{"formula": "CrAuS₂", "sg": "R-3m", "case": "+1% biaxial strain parallel to (10-10)", "xc": "DFT-r2SCAN", "frequency of the highest optical mode at Γ in the computed cell [1/cm]": 416.1, "highest spin moment of any atom [μ_B]": 2.880, "E_strain [meV/atom]": 2.744, "direction-averaged in-plane stress σip (positive for tension) [GPa]": 2.262}
{"formula": "ordered Cd₀.₅Zn₀.₅Se", "sg": "R3m", "case": "+1% biaxial strain parallel to (0001)", "xc": "mTASK", "theoretical smallest direct gap [eV]": 2.327, "measured": "unstrained Cd0.5Zn0.5Se (alloy, F-43m): band gap = 2.1 eV (experimental value quoted from Adachi's 2009 compilation)"}
{"formula": "CuNiSn4", "sg": "R-3m", "xc": "DFT-PBEsol", "remark": "without LO-TO splitting", "ω_max(Γ) [1/cm]": 161}
{"formula": "SeOCl2", "sg": "P21/m", "xc": "DFT (LDA)", "remark": "doubtful: it relaxed to a cell whose proportions differ from the given one's by over 8%", "theoretical smallest direct gap [eV]": 2.491}